Calculated properties

Mg8Cd7Zn16SnTe32 in P-42m was studied in HSEsol, where its atomic volume equals 30.9 Å^3/atom. Within r²SCAN, Zr2Ta4Al7 in R-3m is found to have a computed VBM–CBM gap of 0.00 eV. Within the study of doping limits (r2SCAN, against HSE06's band edges), ordered Mg0.75Zn0.25Te in I-42m, #121 is found to have an n-type doping limit below the CBM of 0.33 eV. Within r2SCAN+U, the (134) surface of LiNi16IrO18 in Cm is found to have an Ead of CO on a metal(loid) cation of -3.28 eV. Within a search for hops corrected in HSE06 (with a learned potential, which alone relaxed some or all structures), pyrochlore Ge2O7Y2 (ion: Cu, by: interstitial, directions: 1) is found to have a HSE06 diffusion barrier for interstitial copper along the most favourable path of 2.09 eV. Within r2SCAN+rVV10, KSb5Ti3 in P6/mmm, #191 (elements: metals) is found to have a formation energy of the most stable exchange antisite pair of 1.66 eV. AlAsSZn in Cc, #9 was studied in the study of doping limits (r2SCAN, against HSE06's band edges), where its p-type Fermi-level pinning energy above the valence-band maximum equals 0.63 eV, its n-type doping limit below the CBM equals 0.90 eV and its minimum of the electron and hole doping limits equals 0.63 eV. Within r2SCAN+rVV10, the (11-20) surface of Be3AlAsTe3 in P3m1 is found to have a surface energy γ of 0.63 J m-2. Within r²SCAN, Hf2N4Sn in Imma, #74 is found to have a ΔEf of -1.13 eV per atom. Ag8Al15Cu8ReS32 in P-4, #81 was studied in r2SCANh, where its atomic volume equals 19.7 Å^3/atom. Within HSE06, Cu3PdTaTe4 in P-43m, #215 is found to have a computed smallest direct gap of 1.80 eV. Within HSE06, CsGdF4 in Cmcm is found to have a computed smallest direct gap of 8.16 eV. Within r²SCAN, Pt2AgP in Cmcm is found to have a density of 12.36 g/cm3, a formation energy with respect to competing phases of 180 meV atom⁻¹, a cohesive energy Ec of 4.59 eV per atom and a total density of states (TDOS) at EF of 0.38 per eV per atom. Experimentally, SeY (Fm-3m) has a volume of 23.76 Å³/atom (diffraction). Within r²SCAN, SeY in R3m, #160 is found to have an atomic volume of 24.2 Å^3/atom. Experimentally, GdI3 (R-3) has a formation enthalpy of -594.1 kJ/mol (298.15 K). Within r2SCAN+rVV10, GdI3 in R-3, #148 is found to have a ΔEf of -1.59 eV per atom. Within HSE06, As4Cs4Li3Ta in I-42m, #121 is found to have a computed VBM–CBM gap of 1.77 eV.